Simulation summary

compound	space group	case	functional	remark	result	measured
tetragonal CuAgAl₂Se₄	I4̄	-	PBE+D3(BJ)	-	V/N 23.3 A^3/atom	-
orthorhombic TiTaW₂	Cmm2	-	EAM (force field)	-	Hill-averaged shear modulus G_H 87.04 GPa; Hill Young's modulus E_H 228.6 GPa; Voigt-Reuss-Hill Poisson ratio ν_VRH 0.313; isotropic aggregate V_P 4.655 km/s; shear sound speed (polycrystalline) 2.427 km/s; Θ_D (elastic) 315.9 K	-
ullmannite-type PdSbSe(001) slab	-	12.6 Å film	r2SCAN+rVV10	-	work function φ 4.87 eV	-
trigonal Nb₂C	P3̄m1	-	GGA-PBE	-	V/N 14.1 A^3/atom	-
WMoS3Te	-	Ta substituting for W in a sheet, 25% Ta	DFT-LDA	doubtful	work function φ 5.97 eV	-
Sn2PbSeTe2	P3m1	(11-20) surface, 6.6 Å film	GGA-PBEsol	-	mean NN distance 2.822 Å; height difference between the highest and lowest nuclei in the film 4.444 Å; minimum interatomic distance 2.560 Å	-
TaPtS3Se	P3m1	N substituting for S (site 2 of 3), 1 in 12	PW91	doubtful: it includes the strain energy of another functional's geometry	ΔE_sub 2.99 eV	-
triclinic Sn₂Si₃C₂Ge₃	P1	-	r²SCAN	-	density of electronic states g(E) within roughly 0.4 eV on either side of the Fermi level 0.086 states/eV per atom	-
RhCuAl4	I422	(100) surface, 11.9 Å film	GGA-PBEsol	doubtful: it includes the strain energy of another functional's geometry	surface formation energy 1.92 J m-2	-
monoclinic In₂AlGaO₆	Pm	-	MACE-MPA-0 (machine-learned potential)	-	formation energy per atom -2.14 eV/atom	-
hexagonal HfZrN₂(112̄0) slab	P6̄m2	4.7 Å film	GGA-PBE	-	work function φ 3.68 eV	-
monoclinic Ta₃V₃AsP₅	Cm	-	GGA-PBE	doubtful: it includes the strain energy of another functional's geometry	formation energy per atom -0.81 eV/atom	-
InS	-	P-for-S substitution (PS) in a sheet, 25% P	GGA-PBE	doubtful	net spin magnetic moment per cell 0.410 Bohr magnetons; largest on-site spin moment 0.090 Bohr magnetons	-
L12 YIn₃(111) slab	-	10.5 Å film	r²SCAN	doubtful	density of electronic states g(E) within roughly 0.2 eV on either side of the Fermi level 0.477 states/eV per atom	-
hexagonal LaCl₃	-	-	HSE06@PBE	-	calculated maximum gap around the Fermi energy 6.594 eV; calculated E_LUMO − E_HOMO 6.594 eV	optical gap = 6.53 eV (10 K, luminescence excitation spectrum)
rhombohedral MgZnTe₂(112̄0) slab	R3m	4.4 Å film	GGA-PBEsol	-	electron affinity (EA) 3.06 eV	-
NbSe2	P63/mmc	sheet, 3 layers	r²SCAN	-	work function φ 5.08 eV	-
tetragonal SnCSi₁₄	P4̄2m	neutral Si vacancy (VSi) (site 2 of 5), 32-atom cell, from the pure elements	MACE-MPA-0 (machine-learned potential)	-	E_form 2.14 eV	-
HfO2	P42/nmc	(100) surface, 8.9 Å film	DFT-LDA	-	surface formation energy 1.82 J m-2	-
Pb4Se3Te	C2/m	(100) surface, 7.1 Å film	GGA-PBEsol	-	mean NN distance 2.859 Å; height difference between the highest and lowest nuclei in the film 6.605 Å; minimum interatomic distance 2.692 Å	-
rock-salt YbS(001) slab	Fm3̄m	11.3 Å film	GGA-PBE	-	surface formation energy 0.54 J m-2	-
tetragonal PtAl(110) slab	P4/mmm	13.5 Å film	GGA-PBEsol	-	density of electronic states g(E) within roughly 0.2 eV on either side of the Fermi level 0.319 states/eV per atom	-
monoclinic Ga₂S₂Se	Cc	-	GGA-PBEsol	-	V/N 22.5 A^3/atom	-
rhombohedral Bi₂Te₃	R3̄m	atomically thin sheet, 1 layer	r2SCAN+rVV10	-	electron affinity (EA) 4.34 eV	Bi2Te3 (R-3m): electron affinity = 5.2 eV